| Crystal | Space group | Case | experiment | Theory | Remark | Result |
|---|---|---|---|---|---|---|
| CaMnCl4 | P2/m | - | - | LDA+U | - | magnetic moment 0.83 μB/atom |
| NiPt2Ti3Si3 | P3m1 | uniaxial [11-20] strain of +1% | - | PET-OMat-S (machine-learned potential) | - | E(ε) − E(0) 1.004 meV/atom; longitudinal stress in uniaxial tension (+) or compression (−) 1.984 GPa |
| CoFeTi2 | P4/mmm | using the Ti2FeIr cell parameters | - | PBEsol | - | magnetic moment 0.23 μB/atom |
| Fe3N2 | R-3c | - | - | PBEsol | - | bulk modulus K 328 GPa |
| CuCoBa2N2 | Pmmm | - | - | PBEsol | - | formation enthalpy -0.40 eV per atom |
| CuAg7 | C2/m | - | - | GFN1-xTB (tight binding) | - | lowest optical phonon frequency at Γ (imaginary shown as negative) 47.09 1/cm |
| CuCo2Zr3 | P4/mmm | (001)-plane biaxial strain: -0.5% | - | MACE-MPA-0 (machine-learned potential) | - | E(ε) − E(0) 0.331 meV/atom; average in-plane stress (tensile positive) -0.625 GPa |
| Al7PAs2Sb4 | R3m | under an applied pressure of 2 GPa | - | r²SCAN+D4 | - | mean atomic volume 25.2 Å^3/atom |
| 3R-Nb2CS2 | - | - | - | vdW-DF-cx | doubtful: it includes the strain energy of another functional's geometry | formation enthalpy -1.17 eV per atom |
| Al4Cu6Rh3Ag3 | Cm | - | - | MACE-MPA-0 (machine-learned potential) | - | formation enthalpy -0.26 eV per atom |
| V4ZrHf | Cm | - | - | HSE06 | - | computed electronic band gap 0.00 eV |
| PbSnO3 | I4/mcm | +1.5% biaxial strain in the (001) plane | unstrained PbSnO3 (Fd-3m): volume 15.39 Å³/atom (diffraction) | r2SCAN | - | mean atomic volume 13.8 Å^3/atom |